Formula	Space group	Case	measured	Theory	Remark	Result
S₂SeTeZr₂	-	2D form, lattice fixed to that of Mo₂S₂SeTe	-	PBEsol	-	density of states within about 0.2 eV of the Fermi energy 0.772 states/eV per atom
intermetallic Mg₂AuIn	Pmm2, No. 25	-	-	PBE	-	density of states within about 0.2 eV of the Fermi energy 0.327 states/eV per atom; mean carrier speed at the Fermi energy 9.947 10⁵ m/s
CaZnTi₂O₆ (calcium zinc titanium oxide)	P4/mmm, No. 123	-	-	rigid-ion Morse (force field)	-	elastic modulus C44 111.2 GPa; Poisson's ratio (Hill) 0.255; polycrystalline P-wave velocity 8.352 km s⁻¹; transverse sound velocity v_t of the polycrystalline aggregate 4.788 km s⁻¹; Debye characteristic temperature from elastic data 706.2 K
AlB3N4	P3m1	-1% biaxial strain in the (11-20) plane	-	r2SCAN+D4	-	computed min. direct gap 5.564 eV
NaLiH₂ (sodium lithium hydride)	P4/mmm, No. 123	(001)-plane biaxial strain: -1%	-	PBE+D3(BJ)	doubtful	average electron effective mass 0.46 m_0
ZrTiN₂ (zirconium titanium nitride)	R3̄m, No. 166	uniaxially strained by -3.6% along [112̄0], zero transverse strain	-	PBE	-	average distance from each atom to its closest neighbor 2.149 Å; shortest bond length from N to its first coordination sphere 2.120 Å; distance from nitrogen to the furthest atom in its first coordination sphere 2.264 Å
Au₃Ba₂O₈Sb₃	R32, No. 155	7.5 GPa	-	revTPSS	-	density of states within about 0.4 eV of the Fermi energy 0.345 states/eV per atom
CdSnS3	R32	-	-	PBEsol	-	ΔH_f -0.43 eV atom⁻¹
CuAuO₂ (copper gold oxide)	R3̄m, No. 166	-	-	revTPSS	-	density of states within about 0.2 eV of the Fermi energy 0.478 states/eV per atom; mean carrier speed at the Fermi energy 3.371 10⁵ m/s
SnPbSi₁₄ (tin lead silicide)	P4̄2m, No. 111	-	-	HSE06	-	computed min. direct gap 0.427 eV
Cs₄V₂S₅ (cesium vanadium sulfide)	Cm, No. 8	-	-	optB88-vdW	-	maximum site-projected spin moment 1.701 Bohr magnetons
InAlO₃ (indium aluminum oxide)	R32, No. 155	(112̄0)-plane biaxial strain: -2.25%	-	MACE-MPA-0 (machine-learned potential)	-	atomic volume 10.6 A^3/atom
RbO (rubidium oxide)	F4̄3m, No. 216	-	RbO (orthorhombic, Immm): density 3.65 g/cm³	r2SCAN	-	density 2.700 g/cm3; average distance from each atom to its closest neighbor 2.726 Å; cell length a 6.296 Å; min. NN distance for Rb 2.726 Å
PbAg₂O₂ (lead silver oxide)	I4₁/amd, No. 141	-	-	PBEsol	-	ΔH_f -0.38 eV atom⁻¹
B3 titanium carbide	-	-	TiC (Fm-3m): bulk modulus 240 GPa	PET-MAD-S 1.6 (machine-learned potential)	-	compression modulus 162 GPa
BrNZn₂	-	2D form, biaxial strain ε_∥ = -2%	-	LDA	-	strain energy E_s 10.15 meV/atom; avg. in-plane σ_2D (tension > 0) -3.333 N/m
WVSi₂ (tungsten vanadium silicide)	Pmm2, No. 25	-	-	PET-OMAD-S (machine-learned potential)	without LO-TO splitting	ω_max(Γ) 446 1/cm
HfTiS₄ (hafnium titanium sulfide)	P3̄m1, No. 164	-	-	r2SCAN+rVV10	-	atomic volume 20.8 A^3/atom
CsRbClI	P4mm	-2.4% biaxial strain in the (001) plane	-	PBEsol	-	atomic volume 45.6 A^3/atom
SSe₂TeZn₄	P3m1, No. 156	-	-	PET-OMat-S (machine-learned potential)	-	ΔH_f -0.64 eV atom⁻¹
In₂GaAlP₄ (indium gallium aluminum phosphide)	R3m, No. 160	under uniaxial strain of +1.2% in the [112̄0] direction	-	PET-MAD-S 1.6+D3(BJ) (machine-learned potential)	-	strain energy E_s 0.977 meV/atom; uniaxial stress σ (positive in tension) 1.151 GPa
GeO₃Zn₂	P6₃mc, No. 186	-	-	MACE-MPA-0 (machine-learned potential)	-	softest optical mode frequency at q = 0 (negative if unstable) -30.25 1/cm
RuCo2NiSi8	Cmmm	at 7.5 GPa	-	PBEsol	-	computed energy band gap 0.00 eV
Pb₃SeTe₂	P6̄m2, No. 187	-	-	HSE06@PBE	-	computed energy band gap 0.78 eV
YScCl₆ (yttrium scandium chloride)	R3, No. 146	-	-	PET-OMat-S+D3(BJ) (machine-learned potential)	-	atomic volume 27.8 A^3/atom
AsBiLi₆O₈	P2, No. 3	-	-	PBEsol	doubtful	hole conductivity effective mass (directional harmonic mean) 1.997 m_0
CoPt₂NiGe₄ (cobalt platinum nickel germanide)	Pm, No. 6	-	-	SevenNet-l3i5 (machine-learned potential)	-	isotropic shear modulus μ (Hill approximation) 34.87 GPa; E_VRH 96.84 GPa; Poisson's ratio (Hill) 0.389; polycrystalline P-wave velocity 4.171 km s⁻¹; transverse sound velocity v_t of the polycrystalline aggregate 1.781 km s⁻¹; Debye characteristic temperature from elastic data 242.6 K
hP12-tungsten diboride	P6₃/mmc, No. 194	(101̄0)-plane biaxial strain: -2.4%	unstrained WB2 (P63/mmc): c = 13.867 Å (powder, 300 K, X-ray diffraction); unstrained WB2 (hexagonal): density 12.75 g/cm³	r2SCAN	-	c 13.64 Å; density 12.87 g/cm3; average distance from each atom to its closest neighbor 1.913 Å; shortest bond length from W to its first coordination sphere 2.182 Å; distance from tungsten to the furthest atom in its first coordination sphere 2.356 Å; perpendicular strain ε_⊥ along the (101̄0) normal 1.357 %
Ba₄BiSb (barium bismuth antimonide)	I4mm, No. 107	(001)-plane biaxial strain: -3%	-	r2SCAN	-	strain energy E_s 12.77 meV/atom; ⟨σ_∥⟩ (tension positive) -1.495 GPa
CaZrSi2	Amm2	-	-	PBEsol	-	density 3.988 g/cm3; average distance from each atom to its closest neighbor 2.623 Å; cell length a 3.726 Å; lattice constant b 4.054 Å; c 10.34 Å; mean Ca-site bond distance (CN = 5) 2.852 Å
paraelectric LiNbO3	R-3c	-	LiNbO3 (R3c): smallest direct gap 3.8 eV (single crystal, optical absorption)	HSE06	-	computed min. direct gap 4.075 eV
ZrS₂ (zirconium disulfide)	-	2D form	-	HSE06	-	computed energy band gap 2.02 eV